Computed values

## Ag2LaSi2 (space group P4/mmm)
PET-OMAD-S (machine-learned potential) results
volume: 19 Å³ per atom
experimental value: Ag2LaSi2 (I4/mmm): volume = 19.63 Å³/atom (diffraction)

## ZnSc2SnN4 (space group I-4)
HSE06 hybrid DFT results
ΔHf: -0.9 eV/atom